DFT results

C2H9N4NaO3S [P-1] / r2SCAN+rVV10 / per-atom electron population of the occupied H(1s) states: 0.5 / mean energy of the filled hydrogen 1s states measured from the valence band edge: -6.57 eV / per-atom electron population of the occupied S(3p) states: 4.4 / mean energy of the filled sulfur 3p states measured from the valence band edge: -1.31 eV
Sc2InIrO8 [Cmmm] / DFT (r2SCAN) / B/G: 2.60 / P-wave velocity V_P: 6.68 km/s / transverse speed of sound: 3.37 km/s / average speed of sound: 3.77 km/s / θ_Debye: 490 K / κ_min: 1.4 W/(m K)
CaFeGaO4 [Cmcm] / r2SCAN+SOC / MCA constant: 0.076 MJ/m³ / magneto-crystalline anisotropy energy E_MCA: 0.043 meV per magnetic atom
CaPt2Sn2 [P2_1/m] / DFT (r2SCAN) / spectral width of the indefinite-permittivity range: 0.00 eV / average interband ε₂ between 800 and 2500 nm: 42
SrAu2Si2 [I4/mmm] / DFT (r2SCAN) / calculated bandgap energy: 0.0 eV
Ti2IrCu [Cmcm] / DFT (r2SCAN) / magnitude of e²qQ/h at the Cu site: 7.61 MHz / maximum copper nuclear quadrupole resonance (NQR) frequency: 3.84 MHz
Ba2Au5Ga3 [P-4m2] / DFT (r2SCAN) / ΔH_f: -0.6 eV atom⁻¹
Ba3OTe2 [Pnma] / r2SCAN+rVV10 / per-atom electron population of the occupied Te(5p) states: 5.3 / mean energy of the filled tellurium 5p states measured from the valence band edge: -0.99 eV
DyNi10Si2 [P4/nmm] / DFT (r2SCAN) / average Dy Bader charge: 1.64 e / average Ni Bader charge: -0.24 e / average Si Bader charge: 0.37 e
LaHfNi10 [Pmmm] / DFT (r2SCAN) / La 5d PDOS at E_F (states/eV/La atom): 0.28 / La 4f PDOS at E_F (states/eV/La atom): 0.052 / Hf 5d PDOS at E_F (states/eV/Hf atom): 0.40 / Ni 3d PDOS at E_F (states/eV/Ni atom): 0.67
AuSbO4 [C2/c] / DFT (r2SCAN) / Sb–O nearest-neighbor distance: 1.92 Å / Au–O nearest-neighbor distance: 1.99 Å
Ce3Ga4Cl [I4/mcm] / DFT (r2SCAN) / volume: 23 Å³/atom [expt.: volume 23.09 Å³/atom (293 K, diffraction)]
Fe23O25 [P-1] / r2SCAN+U / electron density-of-states effective mass: 21 m_e / N_c at 300 K: 2.4e+21 per cm³ / splitting between the lowest CB and the next like-spin CB: 0.05 eV / exchange splitting between the conduction band minima of the two spin channels: 0.01 eV / m_h*: 50 m_e / valence band DOS mass: 9.9 m_e
CaPd3Ga5 [Cmcm] / DFT (r2SCAN) / per-atom electron population of the occupied Pd(4d) states: 9.3 / mean energy of the filled palladium 4d states measured from the Fermi level: -3.66 eV / per-atom electron population of the occupied Ga(4s) states: 1.1 / mean energy of the filled gallium 4s states measured from the Fermi level: -6.68 eV / per-atom electron population of the occupied Ga(4p) states: 2.2 / mean energy of the filled gallium 4p states measured from the Fermi level: -3.65 eV
Hf5CoSn3 [P6_3/mcm] / DFT (r2SCAN) / per-atom electron population of the occupied Hf(5d) states: 3.2 / mean energy of the filled hafnium 5d states measured from the Fermi level: -2.04 eV / per-atom electron population of the occupied Co(3d) states: 7.8 / mean energy of the filled cobalt 3d states measured from the Fermi level: -2.47 eV / per-atom electron population of the occupied Sn(5s) states: 1.3 / mean energy of the filled tin 5s states measured from the Fermi level: -8.08 eV
Ba3NiRu2O9 [P-3m1] / hybrid DFT (HSE06) / calculated lowest direct bandgap: 2.47 eV